According to r2SCAN, Ba5RhIn intermetallic (C2/c) (remark: elastically unstable) has an elastic constant C44 of -0.1 GPa, an elastic constant C55 of 7.0 GPa, an elastic constant C66 of 8.3 GPa, an elastic constant C15 of 0.8 GPa, an elastic constant C25 of 3.3 GPa and an elastic constant C35 of -1.1 GPa.
At the r2SCAN level, Ta6NiAl2 intermetallic (P-62m) shows a Ta 5d contribution to N(EF) in states per eV per Ta atom of 0.64, a Ni 3d contribution to N(EF) in states per eV per Ni atom of 0.48 and an Al 3p contribution to N(EF) in states per eV per Al atom of 0.11.
According to r2SCAN+U, the copper magnesium iron oxide CuMg30FeO32 (P4/mmm) has an elastic constant C11 of 286 GPa, an elastic constant C12 of 119 GPa, an elastic constant C13 of 99.1 GPa, an elastic constant C33 of 299 GPa, an elastic constant C44 of 149 GPa and an elastic constant C66 of 149 GPa.
At the r2SCAN level, Au2Zn2In intermetallic (P4/mbm) shows an Au 5d contribution to N(EF) in states per eV per Au atom of 0.066, a Zn 3d contribution to N(EF) in states per eV per Zn atom of 0.005, an In 5s contribution to N(EF) in states per eV per In atom of 0.073 and an In 5p contribution to N(EF) in states per eV per In atom of 0.39.
According to GW (G0W0@r2SCAN), the strontium indium rhodium oxide Sr3InRhO6 (R-3c) has a Z factor at the valence band edge of 0.75 and a quasiparticle renormalization factor Z at the CBM of 0.82.
At the r2SCAN+U level, the mercury manganese fluoride Hg2MnF8 (C2/m) shows a me* (DOS) of 4.4 m_e, a conduction band effective density of states Nc at room temperature of 2.3e+20 cm⁻³, an E(next same-spin CB) − E(lowest CB) of 0.01 eV, a spin splitting between the conduction band edges of 0.36 eV, a valence-band hole effective mass of 2.6 m_e and a valence band DOS mass of 10 m_e.
According to r2SCAN, the titanium vanadium carbide Ti3VC4 (I4/mmm) has an interband contribution to ε2 at 0.5 eV of 22, an interband contribution to ε2 at 0.75 eV of 13, an interband contribution to ε2 at 1 eV of 12, an interband contribution to ε2 at 1.25 eV of 12, an interband contribution to ε2 at 1.5 eV of 15 and an interband contribution to ε2 at 2 eV of 19.
At the r2SCAN level, Ba2Pd4AgSn3 (P-4m2) shows a DOS at the Fermi level of 0.54 per eV per atom.
At the r2SCAN+U level, lanthanum iron oxide (P4mm) shows an atomic volume of 12 Å^3/atom. When LaFeO3 (Pnma) is measured, the volume is 12.10 Å³/atom (50 K, diffraction).
According to r2SCAN+rVV10, the scandium titanium telluride ScTiTe4 (P2/m) has an average interband contribution to Im(ε) in the 800–2500 nm range of 14.
According to r2SCAN+rVV10, CsCdAlSb2 (Cmme) has an EFG tensor eigenvalue Vzz for Cs of 2.43 ×10²¹ V/m², an EFG asymmetry (Cs) of 0.54, a Cs quadrupolar coupling magnitude of 0.202 MHz, a highest ν_NQR(Cs) of 0.042 MHz, an EFG tensor eigenvalue Vzz for Cd of -30.6 ×10²¹ V/m² and an EFG asymmetry (Cd) of 0.10.
At the r2SCAN level, BaPtZnSn2 intermetallic (P4/nmm) shows an E_f of -0.7 eV/atom.
At the r2SCAN + spin-orbit coupling level, C4H10ClNO (P-1) shows a SOC-corrected r2SCAN band gap of 5.86 eV.
According to r2SCAN, V2RhPd intermetallic (P4/mmm) has a DOS at the Fermi level of 0.67 per eV per atom.
According to r2SCAN, the calcium palladium silicide CaPdSi (Imm2) has an optical reflectivity R at 450 nm of 42 %, an optical reflectivity R at 550 nm of 50 %, an optical reflectivity R at 633 nm of 52 % and an optical reflectivity R at 650 nm of 51 %.
According to r2SCAN+rVV10 shifted to the HSE06 gap, SnAg2Te2Se (Cmc2_1) has a long-wavelength refractive index of 3.39, a clamped-ion dielectric permittivity ε(∞) of 11.5, an index of refraction at 589 nm of 3.23, a zero-frequency electronic birefringence Δn(0) of 0.174, a 589 nm birefringence of 0.612 and a direct optical absorption onset E_onset at 1 μm⁻¹ of 0.60 eV.
According to r2SCAN, ZnMgGeO4 (P4_122) has an E_f of -2.1 eV/atom.
According to r2SCAN shifted to the HSE06 gap, Li2LaAlH8 (P-1) has a refractive index at 589 nm in a direction 31° from the a axis of 2.15, an index of refraction at 589 nm for light polarized 48° from the c-axis of 2.28 and a refractive index at 589 nm in a direction 12° from the b axis of 2.30.
According to r2SCAN+U, Mg3FeO6 (R-3) has a Fe 3d contribution to N(EF) in states per eV per Fe atom of 0.042 and an O 2p contribution to N(EF) in states per eV per O atom of 0.92.
At the r2SCAN level, CaNiIn2 intermetallic (Cmcm) shows a mean atoms-in-molecules (AIM) charge on Ca of 1.36 e, a mean atoms-in-molecules (AIM) charge on Ni of -0.80 e and a mean atoms-in-molecules (AIM) charge on In of -0.28 e.
At the r2SCAN level, La4NiPt2 intermetallic (C2/m) shows a hyperbolic window width of 0.00 eV and an average interband contribution to Im(ε) in the 800–2500 nm range of 37.
According to r2SCAN, Ta3Nb8 (C2/m) has an elastic constant C46 of -11.9 GPa.
At the r2SCAN+rVV10 level, Tl2ThI4Cl2 (C2/m) shows a closest Th–Cl contact distance of 2.62 Å, a closest Th–I contact distance of 3.09 Å and a closest Tl–Cl contact distance of 3.34 Å.
At the HSE06 level, Mg2K2SeS2 (C2/m) shows a calculated direct gap Eg^dir of 2.78 eV and a calculated band-gap energy (incl. SOC) of 2.72 eV.